Task: estimate the r2SCAN+SOC result for electrons in BaCu2P4 [Fddd] (remark: The undoped crystal's own electrons and holes change the coefficient by 10 μV/K or more up to 10²¹ per cm³ at 300 K, up to 10²¹ at 600 K and up to 10²¹ at 900 K, and the second set's often at heavier doping and lower temperature too. Those values, of which some even have their sign reversed, hang on the overlap, and on giving electrons and holes the same relaxation time. r2SCAN can close a real gap. HSE06 gives these bands no gap).
Answer: thermoelectric power at 600 K and a carrier density of 1e+18 cm⁻³ 1 μV K⁻¹, thermoelectric power at 600 K and a carrier density of 1e+19 cm⁻³ 0 μV K⁻¹, thermoelectric power at 600 K and a carrier density of 1e+20 cm⁻³ -4 μV K⁻¹ and thermoelectric power at 600 K and a carrier density of 1e+21 cm⁻³ -24 μV K⁻¹

Task: estimate the r²SCAN result for KLi4NbO5 [P-1].
Answer: first moment of the normalized potassium partial phonon density of states 124 1/cm, first moment of the normalized lithium partial phonon density of states 454 1/cm, first moment of the normalized niobium partial phonon density of states 258 1/cm and first moment of the normalized oxygen partial phonon density of states 414 1/cm

Q: What does r²SCAN give for Sr2MnHfS5 [Cmc21]?
A: The vib. free energy (50 K) is 33 meV/atom, the vib. free energy (100 K) is 29 meV/atom, the vib. free energy (200 K) is 11 meV/atom, the vib. free energy (298 K) is -18 meV/atom, the vib. free energy (600 K) is -150 meV/atom and the vib. free energy (1000 K) is -384 meV/atom.

Task: estimate the r²SCAN result for CdBeSe2 [I-42d] (at 600 K).
Answer: third-order force as a percentage of the second-order force for classical thermal displacements 28, 100 × τ_4ph⁻¹/τ_total⁻¹ for heat-carrying modes 18 and percentage of κ_lat carried by phonon coherences 5

Task: estimate the r²SCAN result for ZnIr2S4 [Fd-3m].
Answer: E_coh with spin-orbit coupling 4.35 eV atom⁻¹

Task: estimate the r²SCAN result for Er3O2F5 [Pnma].
Answer: highest LO frequency of the IR-active modes 627 1/cm

Task: estimate the r2SCAN+U result for Mg2Mo3O8 [P6_3mc].
Answer: largest thickness-shear coupling k² 2.1 %, maximum e31,f 0.46 C m⁻² and max. energy harvesting FoM 2.0 GPa

Q: What does r²SCAN give for MgPdPt2O6 [Cmmm] (at 300 K)?
A: The median free path of the heat carriers is 120 nm, the median group velocity vg of the heat carriers is 3.2 km/s and the median τph (heat carriers) is 31 ps.

Q: What does PBEsol+SOC give for Hf2PSe2 [R-3m]?
A: The root-mean-square Fermi velocity is 0.69 ×10⁶ m/s, the ħω_ln is 14 meV, the α²F(ω)/ω-weighted RMS phonon energy is 19 meV, the product λ⟨ω²⟩ of electron-phonon coupling strength and mean-square phonon energy is 140 meV², the energy below which phonons contribute 50% of the EPC constant λ is 11 meV and the highest phonon energy ħω_max is 47 meV.

As measured, NiSi (Pnma) has a plasma energy of 3.8 eV (Drude fit to optical constants).
Task: estimate the r²SCAN result for NiSi [Pmmn].
Answer: Drude plasma energy 5.1 eV, root-mean-square Fermi velocity 0.67 ×10⁶ m/s, density of states at the Fermi level for both spins 0.25 per eV per atom, λ 0.21, transport e-ph coupling strength (λtr) 0.25 and energy below which phonons contribute 50% of the transport coupling constant λtr 21 meV

Q: What does r2SCAN+U give for CuCr3O8 [C2/m] (at 300 K)?
A: The frequency below which phonons contribute 50% of κL is 77 1/cm and the frequency below which phonons contribute 90% of κL is 282 1/cm.

Q: What does HSE06+SOC give for holes in CaMg2(SO4)3 [P6_3/m] (remark: The holes are so heavy that they may hop rather than move in bands, which the calculation assumes)?
A: The thermoelectric power at 600 K and a carrier density of 1e+18 cm⁻³ is 864 μV K⁻¹, the thermoelectric power at 600 K and a carrier density of 1e+19 cm⁻³ is 666 μV K⁻¹, the thermoelectric power at 600 K and a carrier density of 1e+20 cm⁻³ is 468 μV K⁻¹ and the thermoelectric power at 600 K and a carrier density of 1e+21 cm⁻³ is 270 μV K⁻¹.

Q: What does HSE06+SOC give for conduction electrons in LaAgO3 [Pbcm]?
A: The thermoelectric power at 600 K and a carrier density of 1e+18 cm⁻³ is -774 μV K⁻¹, the thermoelectric power at 600 K and a carrier density of 1e+19 cm⁻³ is -576 μV K⁻¹, the thermoelectric power at 600 K and a carrier density of 1e+20 cm⁻³ is -378 μV K⁻¹ and the thermoelectric power at 600 K and a carrier density of 1e+21 cm⁻³ is -189 μV K⁻¹.

Task: estimate the r2SCAN+U result for MnGaTeO6 [C2/c] (remark: without LO-TO splitting).
Answer: highest optical phonon frequency at Γ 711 1/cm

Task: estimate the r2SCAN+U result for CoSiF6 [R-3] (at 300 K).
Answer: phonon thermal conductivity 6.0 W/m-K, isotopically pure κph 6.0 W/m-K, phonon thermal conductivity κph in grains of size 100 nm 4.5 W/m-K, phonon thermal diffusivity Dph 2.1 mm²/s, CV 2.80 MJ/(m³ K) and heat-capacity-weighted anharmonic phonon linewidth as a percentage of frequency 2.1

Task: estimate the r²SCAN result for ZnGaPS [R3m] (at 300 K).
Answer: median free path of the heat carriers 410 nm, median group velocity vg of the heat carriers 3.2 km/s and median τph (heat carriers) 130 ps

Q: What does r2SCAN+U give for ScSnMoO6 [P4_2nm] (at 300 K)?
A: The frequency below which phonons contribute 50% of κL is 81 1/cm and the frequency below which phonons contribute 90% of κL is 206 1/cm.

Q: What does HSE06+SOC give for conduction electrons in Sr6SeS5 [C2/m]?
A: The maximum power factor divided by relaxation time at 300 K is 10 ×10¹⁰ W/(m K² s), the maximum power factor divided by relaxation time at 600 K is 28 ×10¹⁰ W/(m K² s) and the maximum power factor divided by relaxation time at 900 K is 49 ×10¹⁰ W/(m K² s).

Q: What does r²SCAN give for skutterudite Sn3Ir2Se3 [R-3] (at 300 K)?
A: The frequency below which phonons contribute 50% of κL is 34 1/cm and the frequency below which phonons contribute 90% of κL is 67 1/cm.

Task: estimate the r²SCAN result for Ba2TaO4 [I4/mmm].
Answer: SC gap 0.030 meV, London penetration depth λL 68 nm, coherence length in the superconducting state 2600 nm, electronic specific heat coefficient γ including electron-phonon enhancement 6.3 mJ/(K² mol of formula units), density of states at the Fermi level for both spins 0.28 per eV per atom and Drude plasma energy 3.4 eV

Q: What does r²SCAN give for 2H-AgGaO2 [P63/mmc]?
A: The upper limit of the phonon spectrum is 700 1/cm, the phonon band centre is 325 1/cm, the Debye characteristic temperature from the first moment of the phonon spectrum is 623 K, the maximum phonon gap is 12 1/cm, the zero-point energy (ZPE) is 60.4 meV/atom and the constant-volume specific heat (Cv, 298 K) is 0.377 kJ/(kg K).

Task: estimate the r2SCAN+SOC result for holes in Ba2Cu2S3 [C2/m] (remark: The undoped crystal's own electrons and holes change the coefficient by 10 μV/K or more up to 10¹⁸ per cm³ at 600 K and up to 10¹⁹ at 900 K, and the second set's often at heavier doping and lower temperature too. Those values, of which some even have their sign reversed, hang on the gap, and on giving electrons and holes the same relaxation time. r2SCAN usually makes a gap too narrow. HSE06 gives these bands a gap of 1.49 eV).
Answer: thermoelectric power at 600 K and a carrier density of 1e+18 cm⁻³ 604 μV K⁻¹, thermoelectric power at 600 K and a carrier density of 1e+19 cm⁻³ 488 μV K⁻¹, thermoelectric power at 600 K and a carrier density of 1e+20 cm⁻³ 295 μV K⁻¹ and thermoelectric power at 600 K and a carrier density of 1e+21 cm⁻³ 132 μV K⁻¹

Q: What does r2SCAN+U and HSE06 give for Fe2Cr(PO4)3 [R-3c]?
A: The frequency of the strongest IR mode is 894 1/cm, the integrated intensity of the strongest infrared absorption band is 4655 km/mol, the total infrared intensity is 20151 km/mol and the highest LO frequency of the IR-active modes is 1291 1/cm.

Task: estimate the r²SCAN result for SrRhGa4 [Pmma].
Answer: temperature coefficient of resistivity at 300 K 0.35 % per K, 77 K resistivity 6.3 micro-ohm cm, 8 nm wire resistivity at 300 K along the best of three axes 39 micro-ohm cm, current-weighted average electron MFP ⟨ℓ⟩ at 300 K 7.2 nm, Drude lifetime τD at T = 300 K 9.3 fs and carrier thermal conductivity at 300 K according to the Wiedemann–Franz law 22 W/m-K